Simulation summary

At the DFT (PBEsol) level, intermetallic ScAu₄ [I4/m] shows a mean atomic volume of 17.2 Å³ per atom.
According to DFT (PBEsol), gadolinium chromium silicide (GdCr₂Si₂) [I4/mmm] has a mean atomic volume of 15.5 Å³ per atom.
According to DFT (PBEsol), PbFCl-type GdOCl has a mean atomic volume of 16.9 Å³ per atom.
According to BEEF-vdW, cobalt nickel platinum silicide (CoNiPtSi₃) [Pm] has a mean atomic volume of 12.6 Å³ per atom.
According to rev-vdW-DF2, Pt3Sn2SeS9 [Cm] has a mean atomic volume of 20.6 Å³ per atom.
According to DFT (PBEsol), TiVGe [P4/nmm] has a mean atomic volume of 14.6 Å³ per atom.
At the DFT (PBEsol) level, francium yttrium lutetium sulfide (Fr₃Y₂LuS₆) [C2/m] shows a mean atomic volume of 28.3 Å³ per atom.
According to PET-OMat-S (machine-learned potential), Y4HfC3N2 [Cm] has a mean atomic volume of 14.9 Å³ per atom.
According to DFT (PBEsol), intermetallic BaPd₂Cd [Pmmn] has a mean atomic volume of 24.6 Å³ per atom.
According to SevenNet-0 (machine-learned potential), CrCo2Ge [Fm-3m] has a mean atomic volume of 11.8 Å³ per atom.
At the EAM (force field) level, intermetallic NiPtAl [Pnma] shows a mean atomic volume of 13.6 Å³ per atom.
At the DFT (r2SCAN) level, Ca₄PdAu₃Al₄Ge₄ [R3m] shows a mean atomic volume of 21.3 Å³ per atom.
At the PET-OMat-S (machine-learned potential) level, barium vanadium nickel phosphide (BaVNiP₂) [I-4m2] shows a mean atomic volume of 19.6 Å³ per atom.
According to DFT (r2SCAN), intermetallic TiV₆Mn₂ [C2/m] has a mean atomic volume of 12.8 Å³ per atom.
According to DFT (r2SCAN), intermetallic Ti₃Zn₂Ga [P4/mmm] has a mean atomic volume of 15.3 Å³ per atom.
At the DFT (PBEsol) level, hafnium vanadium nitride (Hf₃VN) [Cmcm] shows a mean atomic volume of 16.1 Å³ per atom.
According to DFT (PBEsol), Pb₄CdSeS₂Te₂ [C2/m] has a mean atomic volume of 27.8 Å³ per atom.
At the DFT (PBEsol) level, intermetallic Fe₃Ni₅ [Cmmm] shows a mean atomic volume of 10.7 Å³ per atom.
At the r2SCAN+SOC level, Zr2PtGe [P21/m] shows a mean atomic volume of 19.4 Å³ per atom.
According to r2SCAN+D3(BJ)-ATM, Mg2CdSc6In3 [C2/m] has a mean atomic volume of 22.0 Å³ per atom.
At the DFT (PBEsol) level, intermetallic Ti₃RuPd₄ [P4/mmm] shows a mean atomic volume of 14.7 Å³ per atom.
At the MACE-MPA-0 (machine-learned potential) level, Mn3NiP4 [Pm] shows a mean atomic volume of 11.4 Å³ per atom.
According to DFT (PBEsol), intermetallic PdRh₃Ni [Cm] has a mean atomic volume of 13.1 Å³ per atom.
At the hybrid DFT (HSE06) level, Ru2Sn3Pb [Fmm2] shows a mean atomic volume of 19.8 Å³ per atom.
According to PET-OMat-S (machine-learned potential), intermetallic Fe₂Pd₅ [C2/c] has a mean atomic volume of 14.6 Å³ per atom.
At the HSEsol level, nickel titanium silicide (Ni₆TiSi₄) [P-6m2] shows a mean atomic volume of 11.4 Å³ per atom.
According to DFT (PBEsol), copper mercury aluminum sulfide (CuHg₂AlS₄) [I-4] has a mean atomic volume of 21.4 Å³ per atom.
At the DFT (PBEsol) level, nickel rhodium fluoride (NiRhF₆) [P312] shows a mean atomic volume of 11.1 Å³ per atom.
At the DFT (PBEsol) level, intermetallic V₄Co₄Ni [I4/mmm] shows a mean atomic volume of 11.2 Å³ per atom.
At the DFT (PBEsol) level, L12 Ni₃Fe [Pm-3m] shows a mean atomic volume of 10.6 Å³ per atom. As measured, it has a volume of 11.14 Å³/atom (diffraction).
According to MACE-MPA-0 (machine-learned potential), SrPbSSe [R3m] has a mean atomic volume of 29.2 Å³ per atom.
According to DFT (PBEsol), Co2Pt3Cu [P4/mmm] has a mean atomic volume of 13.1 Å³ per atom.